Simulation summary

Calculations on a 2D sheet of SiP (silicon phosphide) (+1% in-plane biaxial strain) with GGA-PBEsol yield a harmonic mean of the directional hole effective masses of 0.485 m_e, an elastic strain energy of 1.936 meV per atom and a mean in-plane 2D stress (positive = tensile) of 1.057 N/m.

Calculations on monoclinic CoPt$_3$Ge$_4$ (Pm, #6) ((010) biaxial strain, ε = -1.6%) with MACE-MPA-0 (machine-learned potential) yield an elastic strain energy of 4.464 meV per atom and a mean biaxial stress (tension positive) of -2.815 GPa.

Calculations on orthorhombic Ta$_2$NiS$_5$ (tantalum nickel sulfide) (Cmcm, #63) with PBE+D3(BJ) yield a volume per atom of 18.9 Å^3/atom.

Calculations on low quartz (silicon dioxide) (+1.5% uniaxial strain parallel to [0001]) with non-SCC DFTB (tight binding) yield an elastic strain energy of 0.585 meV per atom and a uniaxial stress (tension positive) of 1.012 GPa.

With SevenNet-0+D3(BJ) (machine-learned potential), we obtain for spinel cadmium indate (Fd$\bar{3}$m, #227) a formation energy from the elements of -1.55 eV/atom.

With MACE-MPA-0 (machine-learned potential), we obtain for rutile stannic oxide (P4$_2$/mnm, #136) ((001) biaxial strain, ε = +2%) a lowest zone-center optical phonon frequency (negative if imaginary) of 127.5 1/cm.

Calculations on rhombohedral AgHP$_2$O$_6$ (R32, #155) with GGA-PBEsol (remark: doubtful) yield a mean density of states in a window of roughly ±0.2 eV centred on E$_F$ of 0.104 states/eV per atom.

Calculations on a 2D sheet of ReSSe with revPBE yield a mean density of states in a window of roughly ±0.2 eV centred on E$_F$ of 1.027 states/eV per atom and an average in-plane Young's modulus of the sheet of 32.25 N/m.

Calculations on beta-cesium chloride ((001) biaxial strain, ε = +2%) with PET-OMAD-S (machine-learned potential) yield an elastic strain energy of 3.178 meV per atom and a mean biaxial stress (tension positive) of 0.574 GPa.

Calculations on cubic SrZrO3 (Pm-3m) with TPSS yield a calculated band gap of 3.43 eV.

Calculations on Cs4BiTaCl12 (R-3m) (+1% biaxial strain in the (0001) plane, other dimensions held) with PBE0@PBE yield a calculated band gap of 3.11 eV.

With MACE-MPA-0 (machine-learned potential), we obtain for rhombohedral Pb$_4$Sn$_3$Se$_7$ (R$\bar{3}$m, #166) a bulk modulus of 45 GPa.

Calculations on TaGe (P63/mmc) with GGA-PBEsol yield a mean density of states in a window of roughly ±0.2 eV centred on E$_F$ of 0.803 states/eV per atom and an average band velocity magnitude at E$_F$ of 4.076 10⁵ m/s.

Calculations on monoclinic SbB$_7$N$_8$ (Cm, #8) (at the lattice parameters of AlB$_7$N$_8$) with PBE+D3(BJ) yield a mean NN distance of 1.485 Å and an average Sb-site bond length (3 nearest neighbors) of 2.060 Å.

Calculations on orthorhombic HfZrSnSiO$_8$ (Pmmm, #47) (applied [010]–[100] shear of +4.5%) with SevenNet-0 (machine-learned potential) yield an elastic strain energy of 9.120 meV per atom and a shear component of the stress tensor of 5.560 GPa.

Calculations on β-Y2Si2O7 (C2/m) (+3% biaxial strain in the (001) plane, other dimensions held) with GGA-PBEsol yield a mean NN distance of 1.768 Å, a shortest Si–neighbor distance in the first coordination shell of 1.651 Å and a distance from silicon to the furthest atom in its first coordination sphere of 1.659 Å.

Calculations on tetradymite-type Sb$_2$SeTe$_2$ (+3% uniaxial strain parallel to [11$\bar{2}$0]) with r2SCAN+D4 (remark: doubtful: so small a gap may close between the k-points) yield a calculated band gap of 0.07 eV. When unstrained Sb2SeTe2 (R-3m) is measured, the band gap is 0.34 eV (296 K, optical transmission).

With PBE+D3(BJ), we obtain for orthorhombic CuFePCl (Pmm2, #25) a magnetic moment per atom of 0.00 Bohr magnetons per atom.

With GGA-PBEsol, we obtain for monoclinic Sn$_2$Si$_3$ (Cm, #8) ((001) biaxial strain, ε$_∥$ = +2%, ε$_⊥$ = 0) a lowest zone-center optical phonon frequency (negative if imaginary) of 61.40 1/cm.

With r²SCAN, we obtain for monoclinic MoV$_3$O$_8$ (Cm, #8) a shortest Mo–neighbor distance in the first coordination shell of 1.923 Å and a distance from molybdenum to the furthest atom in its first coordination sphere of 2.163 Å.

With r²SCAN, we obtain for tetragonal RuTl$_3$ (P4$_2$/mnm, #136) a formation energy from the elements of 0.16 eV/atom.

With r2SCAN+rVV10, we obtain for trigonal SnPtS$_4$ (P$\bar{3}$m1, #164) a polycrystalline shear modulus in the Voigt-Reuss-Hill approximation of 27.23 GPa, a VRH-averaged elastic modulus E of 67.38 GPa, a C$_{11}$ of 169.5 GPa, a C$_{12}$ of 47.23 GPa and a C$_{13}$ of 18.05 GPa.

Calculations on trigonal Au$_3$Cd$_2$ (P$\bar{3}$m1, #164) with GGA-PBE (remark: doubtful: it includes the strain energy of another functional's geometry) yield a formation energy from the elements of -0.10 eV/atom.

With rSCAN, we obtain for a 2D sheet of MoTe$_2$ (molybdenum ditelluride) (+2.4% in-plane biaxial strain) an ionization potential (IP) of 5.23 eV.